Simulation summary

With DFT-PBEsol, we obtain for rhombohedral barium nickel silicide (BaNi2Si) (R-3m, #166) an elastic modulus C13 of 36.50 GPa, an elastic modulus C33 of 121.5 GPa, an elastic modulus C44 of 11.85 GPa, a ν_H of 0.336, a longitudinal wave speed c_L in a polycrystal of 4.347 km/s and a v_t (polycrystal) of 2.163 km/s.

Calculations on Ba2Sr2P2O (I4/mmm) with DFT (LDA) yield an elastic modulus C13 of 26.68 GPa, an elastic modulus C33 of 102.6 GPa, an elastic modulus C44 of 21.45 GPa, a ν_H of 0.260, a longitudinal wave speed c_L in a polycrystal of 4.566 km/s and a v_t (polycrystal) of 2.602 km/s.

Calculations on tetragonal ScZrZn2 intermetallic (P4/mmm, #123) with DFT-PBEsol yield an elastic modulus C13 of 86.89 GPa, an elastic modulus C33 of 124.0 GPa, an elastic modulus C44 of 75.24 GPa, a ν_H of 0.312, a longitudinal wave speed c_L in a polycrystal of 5.010 km/s and a v_t (polycrystal) of 2.621 km/s.

With DFT-PBEsol, we obtain for tetragonal potassium actinium chloride (KAcCl4) (P4/mmm, #123) an elastic modulus C13 of 13.61 GPa, an elastic modulus C33 of 37.07 GPa, an elastic modulus C44 of 8.92 GPa and a ν_H of 0.294.

Calculations on Co4Ni3 (P63/m) with DFT-PBEsol yield an elastic modulus C13 of 136.2 GPa, an elastic modulus C33 of 449.6 GPa, an elastic modulus C44 of 92.54 GPa, a maximum spin magnetic moment on a single atom of 1.675 Bohr magnetons, a ν_H of 0.297 and a longitudinal wave speed c_L in a polycrystal of 6.405 km/s.

With DFT-PBEsol, we obtain for hexagonal zirconium iridium arsenide (ZrIrAs) (P-6m2, #187) an elastic modulus C13 of 113.0 GPa, an elastic modulus C33 of 251.7 GPa, an elastic modulus C44 of 90.22 GPa, a ν_H of 0.310, a longitudinal wave speed c_L in a polycrystal of 5.073 km/s and a v_t (polycrystal) of 2.663 km/s.

With DFT-PBEsol, we obtain for tetragonal barium thioaluminate (P4/nbm, #125) an elastic modulus C13 of 17.95 GPa, an elastic modulus C33 of 105.1 GPa, an elastic modulus C44 of 18.14 GPa, a ν_H of 0.264, a longitudinal wave speed c_L in a polycrystal of 4.512 km/s and a v_t (polycrystal) of 2.556 km/s.

Calculations on rhombohedral copper iron antimonide (CuFeSb) (R3m, #160) with DFT-PBEsol yield an elastic modulus C13 of 68.14 GPa, an elastic modulus C33 of 178.3 GPa, an elastic modulus C44 of 42.13 GPa, a maximum spin magnetic moment on a single atom of 2.582 Bohr magnetons, a ν_H of 0.332 and a longitudinal wave speed c_L in a polycrystal of 4.414 km/s. As measured, CuFeSb (P4/nmm) has an ordered moment of 1.5 μB (for Fe, neutron powder diffraction).

Calculations on rhombohedral ordered In0.25Al0.75P0.5Sb0.5 (R3m, #160) with DFT-PBEsol yield an elastic modulus C13 of 34.40 GPa, an elastic modulus C33 of 122.1 GPa, an elastic modulus C44 of 27.51 GPa, a ν_H of 0.280, a Vickers hardness predicted by an empirical model of 4.852 GPa and a longitudinal wave speed c_L in a polycrystal of 5.110 km/s.

Calculations on tetragonal RuNi8 intermetallic (I4/mmm, #139) with DFT-r2SCAN yield an elastic modulus C13 of 173.1 GPa, an elastic modulus C33 of 307.8 GPa, an elastic modulus C44 of 146.0 GPa, a maximum spin magnetic moment on a single atom of 1.608 Bohr magnetons, a ν_H of 0.291 and a longitudinal wave speed c_L in a polycrystal of 6.152 km/s.

With DFT-PBEsol, we obtain for tetragonal Fr2PoCl4Br2 (I4/mmm, #139) an elastic modulus C13 of 7.70 GPa, an elastic modulus C33 of 15.99 GPa, an elastic modulus C44 of 6.84 GPa, a ν_H of 0.268, a longitudinal wave speed c_L in a polycrystal of 1.902 km/s and a v_t (polycrystal) of 1.071 km/s.

With DFT-PBEsol, we obtain for rhombohedral Fe4Co3Ni9 intermetallic (R-3m, #166) an elastic modulus C13 of 120.2 GPa, an elastic modulus C33 of 441.1 GPa, an elastic modulus C44 of 98.86 GPa, a maximum spin magnetic moment on a single atom of 2.845 Bohr magnetons and a ν_H of 0.292.

With DFT-PBEsol, we obtain for HfTiNi2Si2 (R3m) an elastic modulus C13 of 103.0 GPa, an elastic modulus C33 of 299.1 GPa, an elastic modulus C44 of 93.36 GPa, a ν_H of 0.260, a longitudinal wave speed c_L in a polycrystal of 6.307 km/s and a v_t (polycrystal) of 3.594 km/s.

With DFT-PBEsol, we obtain for tetragonal MnFeAl intermetallic (P4/nmm, #129) an elastic modulus C13 of 145.1 GPa, an elastic modulus C33 of 253.4 GPa, an elastic modulus C44 of 155.9 GPa, a maximum spin magnetic moment on a single atom of 1.784 Bohr magnetons, a ν_H of 0.238 and a longitudinal wave speed c_L in a polycrystal of 6.929 km/s.

Calculations on trigonal FeCo5Pd2 intermetallic (P3m1, #156) with DFT-PBEsol yield an elastic modulus C13 of 132.5 GPa, an elastic modulus C33 of 384.2 GPa, an elastic modulus C44 of 33.80 GPa, a maximum spin magnetic moment on a single atom of 2.689 Bohr magnetons, a ν_H of 0.374 and a longitudinal wave speed c_L in a polycrystal of 5.515 km/s.

With DFT-PBEsol, we obtain for rhombohedral ordered Cs0.8K0.2H (R-3m, #166) an elastic modulus C13 of 6.88 GPa, an elastic modulus C33 of 19.42 GPa, an elastic modulus C44 of 10.30 GPa, a ν_H of 0.212, a longitudinal wave speed c_L in a polycrystal of 2.524 km/s and a v_t (polycrystal) of 1.526 km/s.

With DFT-PBEsol, we obtain for tetragonal FeCo4Al5 intermetallic (P4/mmm, #123) an elastic modulus C13 of 125.0 GPa, an elastic modulus C33 of 330.7 GPa, an elastic modulus C44 of 151.9 GPa, a maximum spin magnetic moment on a single atom of 0.349 Bohr magnetons, a ν_H of 0.232 and a longitudinal wave speed c_L in a polycrystal of 7.597 km/s.

With DFT-PBEsol, we obtain for tetragonal LaYInGa intermetallic (P4mm, #99) an elastic modulus C13 of 53.29 GPa, an elastic modulus C33 of 81.13 GPa, an elastic modulus C44 of 45.86 GPa, a ν_H of 0.299, a longitudinal wave speed c_L in a polycrystal of 3.863 km/s and a v_t (polycrystal) of 2.070 km/s.

Calculations on CaZnAsCl (R-3m) with rVV10 yield an elastic modulus C13 of 20.75 GPa, an elastic modulus C33 of 36.80 GPa, an elastic modulus C44 of 16.60 GPa and a ν_H of 0.256.

With WC, we obtain for hexagonal SrHOBr (P6_3mc, #186) an elastic modulus C13 of 19.51 GPa, an elastic modulus C33 of 65.25 GPa, an elastic modulus C44 of 7.92 GPa, a ν_H of 0.337, a longitudinal wave speed c_L in a polycrystal of 3.763 km/s and a v_t (polycrystal) of 1.867 km/s.

Calculations on trigonal Al2BPAs2 (P3m1, #156) with DFT-PBEsol yield an elastic modulus C13 of 47.75 GPa, an elastic modulus C33 of 210.5 GPa, an elastic modulus C44 of 40.06 GPa, a ν_H of 0.272, a Vickers hardness predicted by an empirical model of 6.936 GPa and a longitudinal wave speed c_L in a polycrystal of 6.394 km/s.

With DFT-PBEsol, we obtain for rhombohedral strontium copper silicide (Sr2CuSi) (R3m, #160) an elastic modulus C13 of 9.21 GPa, an elastic modulus C33 of 45.63 GPa, an elastic modulus C44 of 4.59 GPa and a ν_H of 0.294.

Calculations on tetragonal Co3Ag2Cu2 intermetallic (I4mm, #107) with DFT-PBEsol yield an elastic modulus C13 of 143.7 GPa, an elastic modulus C33 of 194.8 GPa, an elastic modulus C44 of 88.60 GPa, a maximum spin magnetic moment on a single atom of 1.673 Bohr magnetons, a ν_H of 0.333 and a longitudinal wave speed c_L in a polycrystal of 5.031 km/s.

With DFT-PBEsol, we obtain for tetragonal PtAgCu2 intermetallic (P4/mmm, #123) an elastic modulus C13 of 160.4 GPa, an elastic modulus C33 of 184.1 GPa, an elastic modulus C44 of 93.53 GPa, a ν_H of 0.355, a longitudinal wave speed c_L in a polycrystal of 4.351 km/s and a v_t (polycrystal) of 2.063 km/s.

With DFT-PBEsol, we obtain for tetragonal BaYAg2 intermetallic (P4/mmm, #123) an elastic modulus C13 of 31.14 GPa, an elastic modulus C33 of 76.84 GPa, an elastic modulus C44 of 18.52 GPa, a ν_H of 0.304, a longitudinal wave speed c_L in a polycrystal of 3.244 km/s and a v_t (polycrystal) of 1.723 km/s.

Calculations on rhombohedral CaLaPTe (R3m, #160) with DFT-PBEsol yield an elastic modulus C13 of 37.62 GPa, an elastic modulus C33 of 83.01 GPa, an elastic modulus C44 of 40.06 GPa, a ν_H of 0.251, a longitudinal wave speed c_L in a polycrystal of 4.500 km/s and a v_t (polycrystal) of 2.594 km/s.

Calculations on tetragonal TiNb2Mn3 intermetallic (P4/mmm, #123) with DFT-PBEsol yield an elastic modulus C13 of 122.7 GPa, an elastic modulus C33 of 419.3 GPa, an elastic modulus C44 of 60.32 GPa, a maximum spin magnetic moment on a single atom of 0.131 Bohr magnetons, a ν_H of 0.325 and a longitudinal wave speed c_L in a polycrystal of 6.444 km/s.

With DFT-PBEsol, we obtain for Na2HgSnSe4 (I-4) an elastic modulus C13 of 23.89 GPa, an elastic modulus C33 of 21.47 GPa, an elastic modulus C44 of 11.24 GPa, a ν_H of 0.387, a longitudinal wave speed c_L in a polycrystal of 2.625 km/s and a v_t (polycrystal) of 1.127 km/s.

With DFT-PBEsol, we obtain for rhombohedral copper platinum fluoride (CuPtF6) (R-3, #148) an elastic modulus C13 of 36.47 GPa, an elastic modulus C33 of 88.89 GPa, an elastic modulus C44 of 14.98 GPa, a maximum spin magnetic moment on a single atom of 0.660 Bohr magnetons, a ν_H of 0.324 and a longitudinal wave speed c_L in a polycrystal of 3.023 km/s.

With DFT-PBEsol, we obtain for MgY2Ni9 (R3m) an elastic modulus C13 of 96.47 GPa, an elastic modulus C33 of 266.1 GPa, an elastic modulus C44 of 64.94 GPa, a maximum spin magnetic moment on a single atom of 0.217 Bohr magnetons, a ν_H of 0.308 and a longitudinal wave speed c_L in a polycrystal of 5.644 km/s.

Calculations on rhombohedral ordered Mg0.2Zn0.8S0.8Te0.2 (R3m, #160) with DFT-PBEsol yield an elastic modulus C13 of 40.27 GPa, an elastic modulus C33 of 119.6 GPa, an elastic modulus C44 of 21.85 GPa, a ν_H of 0.319, a longitudinal wave speed c_L in a polycrystal of 4.934 km/s and a v_t (polycrystal) of 2.545 km/s.